Simulation summary

PET-OMat-S (machine-learned potential) gives Ga3Al2N5 (R3m, no. 160) (+1.5% (0001) biaxial strain) a volume of 11.6 A^3/atom. PBEsol predicts that BaSrP4O12 (P2/m, no. 10) has a minimum distance from Sr to its nearest neighbors of 2.538 Å and a d_max from Sr to its first coordination shell of 2.556 Å. GLLB-SC gives BeHgZn2Te4 (P-4m2, no. 115) (Pmm2 ordered phase, 57% dissimilar pairs) a computed band gap of 1.60 eV. PBEsol gives BST50 (Cm, no. 8) (-0.5% axial strain in the [010] direction) an a of 7.967 Å, a lattice parameter b of 7.815 Å, a cell parameter along the c axis of 3.940 Å, a density of 5.641 g/cc, an average distance from each atom to its closest neighbor of 2.060 Å and a minimum distance from Ti to its nearest neighbors of 1.864 Å. PBEsol predicts that Zn4SnSiO8 (I-4) has a volume of 12.3 A^3/atom. PBEsol predicts that HfTiZr2Se8 (C222, no. 21) has a DOS within ~0.4 eV of EF of 0.246 states/eV per atom. PBE gives a sheet of GeBiSbS4 (under an in-plane biaxial strain of +3.2%) (remark: doubtful) an electron work function of 6.09 eV. B3LYP gives BaPbPI (Pmm2) a computed band gap of 1.00 eV. PBE gives GeSiS4 (I-4, no. 82) (remark: without LO-TO splitting) a highest-frequency Γ mode without LO–TO splitting of 509 cm⁻¹. PBEsol+D3(BJ) gives Li2P3 (C2/m, no. 12) (at 4.5 GPa) a computed band gap of 0.63 eV. PBE predicts that Zr2CoCu (Pm, no. 6) has a DOS within ~0.2 eV of EF of 0.888 states/eV per atom and a ⟨vF⟩ of 2.307 10⁵ m/s. MACE-MPA-0 (machine-learned potential) predicts that PdRuFe4 (Cmme, no. 67) has a volume of 13.2 A^3/atom. optB88-vdW gives GeSi3C3Sn (C2, no. 5) (+3% (001) biaxial strain) a reciprocal of the direction-averaged inverse hole effective mass of 0.503 m_e. Stillinger-Weber (force field) predicts that Hg4S3Se (P3m1, no. 156) has a minimum optical phonon frequency ω_min at the Γ point (imaginary modes negative) of 35.08 cm⁻¹. PBE predicts that WTiO4 (Cmmm) has a volume of 11.1 A^3/atom. SCAN gives zirconium monosilicide (Fm-3m, no. 225) a DOS within ~0.2 eV of EF of 0.219 states/eV per atom and a ⟨vF⟩ of 4.676 10⁵ m/s. PET-OMat-S (machine-learned potential) predicts that Cu2InScO4 (P-3m1, no. 164) (+1.5% (11-20) biaxial strain) has a strain energy Es of 5.179 meV/atom and a ⟨σ∥⟩ (tension positive) of 4.012 GPa. r2SCAN predicts that Nb3VWC5 (R3m) has a volume of 10.6 A^3/atom. r2SCAN predicts that Y3InP4 (Pm-3m, no. 221) has a heat of formation of -1.37 eV per atom. PBE gives In2GaAlP4 (Cm, no. 8) a heat of formation of -0.37 eV per atom. SCAN predicts that CdMnTe2 (I-42d, no. 122) (at 1.5 GPa) (remark: doubtful: it includes the strain energy of another functional's geometry) has a relative enthalpy ΔH vs. the P3m1 polymorph of -11.05 meV/atom. SevenNet-0 (machine-learned potential) gives LaScAl2O6 (R32) a heat of formation of -3.23 eV per atom. r2SCAN predicts that V2TaNbO8 (Imm2, no. 44) (ferromagnetic order) has a max. atomic spin moment ms of 1.768 μ_B. PBEsol gives wurtzite-derived magnesium germanium nitride (+3% (001) biaxial strain) a d_max from N to its first coordination shell of 2.159 Å and a (001) out-of-plane strain of -2.017 %. LDA predicts that CdZnSe2 (P3m1, no. 156) (remark: without LO-TO splitting) has a highest-frequency Γ mode without LO–TO splitting of 225 cm⁻¹. PBE predicts that TaRu11 (R32, no. 155) has a density of 12.70 g/cc, an average distance from each atom to its closest neighbor of 2.648 Å, an a of 4.745 Å, a cell parameter along the c axis of 26.01 Å and a mean distance d_avg of the 12 nearest atoms from the Ta site of 2.727 Å. HSE06 predicts that Zn2SSe (P-4m2) (+0.8% biaxial strain in the (110) plane) has a computed minimum direct band gap of 2.579 eV. As measured, Nd2Cu9Mn3As7 (P-6) has a volume of 16.05 Å³/atom (173 K, diffraction). PBE predicts that Nd2Cu9Mn3As7 (Pm, no. 6) has a volume of 16.2 A^3/atom. When unstrained HfZrSi2O8 (alloy, I41/amd) is measured, the highest zone-centre phonon is 1014 cm⁻¹ (Raman spectroscopy). LDA predicts that HfZrSi2O8 (I-4m2, no. 119) (-3% (001) biaxial strain) (remark: without LO-TO splitting) has a highest-frequency Γ mode without LO–TO splitting of 1075 cm⁻¹. r2SCAN predicts that YLuO3 (P3m1, no. 156) has a volume of 13.1 A^3/atom. PBEsol predicts that a sheet of CdBiS2Cl has an ionisation energy of 5.91 eV. Experimentally, unstrained CaTiO3 (perovskite, Pnma) has a band gap of 3.5 eV (approximate). r2SCAN0 predicts that orthorhombic calcium titanium oxide (-0.5% axial strain in the [001] direction) has a computed band gap of 4.98 eV.